DFT results

Formula  Space group  Case  measured  Functional  Remark  Result
Li10RhIrPd8In12  F-43m, No. 216  -  -  HSE06  -  computed energy gap 0.00 eV
Ta2C  P3m1, No. 156  -  -  r2SCAN  -  magnetization M 0.00 Bohr magnetons per atom
CrMn5RhIr5Pd  I4mm  -  -  r2SCAN  -  ρ_calc 13.96 g cm⁻³; decomposition energy (negative if stable) 30 meV/atom; crystal binding energy relative to isolated atoms 5.38 eV per atom; DOS at the Fermi level 0.60 per eV per atom
Ir3CuAl4  Im-3m, No. 229  -  -  r2SCAN  -  magnetization M 0.00 Bohr magnetons per atom
Ta2VO3(AsO4)3  Cc, No. 9  -  -  r2SCAN+D4  -  ρ_calc 5.37 g cm⁻³; decomposition energy (negative if stable) 9 meV/atom
CoBe  Pm-3m  (100) surface, no spin  -  r2SCAN  -  γ_surf 2.94 J/m²
ordered Mg0.5Hg0.5SnAs2  I-4, No. 82  hydrogen interstitial defect (H(i))  -  the study of a defect (r2SCAN+rVV10, against HSE06's band edges)  -  defect formation energy at mid-gap under the most favorable growth conditions 1.03 eV
Ti7NbN8  Fm-3m, No. 225  (100) face  -  r2SCAN  -  γ_surf 1.49 J/m²
Pt11Ge6  P-4m2, No. 115  (116) face  -  PBEsol  -  γ_surf 1.18 J/m²
Ge(SeO4)2  P-3  -  -  r2SCAN+rVV10  -  ρ_calc 4.33 g cm⁻³; decomposition energy (negative if stable) 96 meV/atom; crystal binding energy relative to isolated atoms 3.81 eV per atom
Ni2Pd4Pt3  I4/mmm, No. 139  -  -  r2SCAN  -  volume per atom 14.2 Å^3/atom
LiBaMgAlGeN4  I-4, No. 82  -  -  r2SCAN  -  bulk modulus 114 GPa
Mg23AuW7ReO48  P1, No. 1  -  -  r2SCANh  -  magnetization M 0.00 Bohr magnetons per atom
TbIr2P  P21/c, No. 14  (011) face  -  r2SCAN  -  WF 3.03 eV
LaDyO2Cl2  P4/nmm, No. 129  gap: HSE06, wavelength: 420, thickness: 500  -  r2SCAN+rVV10 with independent particles and HSE06's gap, where absorption reaches 1 per μm  0.94 eV above the gap  absorption onset (α = 1 μm⁻¹) 6.61 eV
CsSc2W6Si6N18  Amm2, No. 38  -  -  r2SCAN  -  formation enthalpy -1.14 eV per atom
TiVO4(OH)  P21/c, No. 14  -  -  r2SCAN+U+rVV10  -  ρ_calc 3.44 g cm⁻³; decomposition energy (negative if stable) 38 meV/atom
W3Ni2CP  Fd-3m, No. 227  (211) face, treated as non-magnetic  -  r2SCAN  -  γ_surf 2.63 J/m²
CaMn2Ga2C  P4/mmm, No. 123  -  -  r2SCAN  -  bulk modulus 101 GPa
BiSI  P-3m1, No. 164  -  BiSI (Pnma): formation enthalpy = -0.4204 eV/atom (powder, 298 K, EMF of concentration cells)  rev-vdW-DF2  -  formation enthalpy -0.42 eV per atom
In2Se3  R3m, No. 160  -  band gap = 1.25 eV (alpha (3R), rhombohedral layered, 300 K, scanning tunnelling spectroscopy)  HSE06  -  computed energy gap 1.22 eV
Na26ScNb7O32  P1, No. 1  -  -  r2SCAN  -  volume per atom 12.2 Å^3/atom
ordered Cu2Sn0.5Si0.5Te3  P1, No. 1  -  -  r2SCAN+rVV10  -  bulk modulus 57 GPa
As9S7  P1, No. 1  -  -  DD-r2SCANH with spin-orbit coupling  -  DD-r²SCANH direct–fundamental gap difference Eg,dir − Eg 0.24 eV